First-principles data

crystal & symmetry & case & theory & remark & E$_{vac}$ − E$_{VBM}$ [eV] & observed \\
\hline
tetragonal diindium pentatelluride & I4/m & (100) face, 8.0 Å film & DFT (PBEsol) & - & 5.37 & - \\
rock-salt PbSe & Fm-3m & (001) surface, 18.5 Å film & r2SCAN meta-GGA & - & 4.62 & - \\
GaSe & - & sheet & PBE+D3 & - & 5.80 & - \\
orthorhombic chromium sulfide bromide & Pmmn & sheet, 2 layers & DFT-LDA & - & 5.80 & - \\
orthorhombic Ga$_2$AlAs$_3$ & Imm2 & (100) face, 8.1 Å film & DFT (PBEsol) & - & 5.13 & - \\
rhombohedral ordered InSe$_{0.5}$S$_{0.5}$ & R3m & sheet, 4 layers & r2SCAN+rVV10 & doubtful & 6.12 & - \\
YF3 & P-3m1 & (10-10) surface, 13.6 Å film & PBE0@PBE & - & 11.16 & - \\
In$_6$Te$_3$SeS$_2$ & - & sheet & r2SCAN meta-GGA & doubtful & 5.86 & - \\
monoclinic ordered InSe$_{0.75}$S$_{0.25}$ & Cm & sheet, 2 layers & DFT-LDA & doubtful & 5.88 & - \\
In$_2$Al$_2$Se$_3$Te$_3$ & - & sheet & BLYP & doubtful & 5.01 & - \\
WSeTe & P-3m1 & sheet, 1 layer & PBE+rVV10L & doubtful & 5.30 & - \\
orthorhombic antimony selenide & Pnma & sheet, 1 layer & PBEsol+D3(BJ) & - & 5.29 & Sb2Se3 (orthorhombic, Pbnm setting, Pnma): ionisation energy 5.13 eV ((100) face, XPS valence band edge and secondary electron cut-off) \\
scheelite-type hafnium silicate & - & (001) face, 10.5 Å film & DFT (PBEsol) & - & 7.47 & - \\
Si3N4 & - & (0001) film, about 7 Å thick & DFT (PBE) & - & 5.76 & - \\
hexagonal MoSeTe & P6$_3$mc & sheet, 3 layers & DFT-LDA & doubtful & 5.74 & - \\
3C-SiC & F-43m & (110) surface, 10.8 Å film, hydrogen-capped & HSE06@PBE & - & 5.69 & - \\
Bi2Te3 & R-3m & sheet, 1 layer & HSE06@PBE & - & 5.61 & Bi2Te3 (R-3m): ionisation energy 5.3 eV (photoemission threshold) \\
monoclinic GeZrO$_4$ & P2$_1$/m & (010) face, 7.4 Å film & WC & - & 7.02 & - \\
Ge$_4$H & - & sheet & LAK & - & 4.53 & - \\
MgScGaO4 & R3m & (11-20) surface, 6.6 Å film & revTPSS & - & 5.80 & - \\
tetragonal silver gallium sulfide & - & (110) face, 4.0 Å film & HSE06@PBE & - & 7.10 & - \\
anti-Ruddlesden–Popper Ca$_4$As$_2$O & - & (100) face, 9.0 Å film & r2SCAN+rVV10 & - & 3.12 & - \\
zinc blende Si$_{0.5}$Ge$_{0.5}$ & - & (110) face, 3.9 Å film, hydrogen-capped & r2SCAN meta-GGA & - & 5.15 & - \\
α-beryllium oxide & - & (11$\bar{2}$0) face, 10.8 Å film & SCAN & - & 7.74 & - \\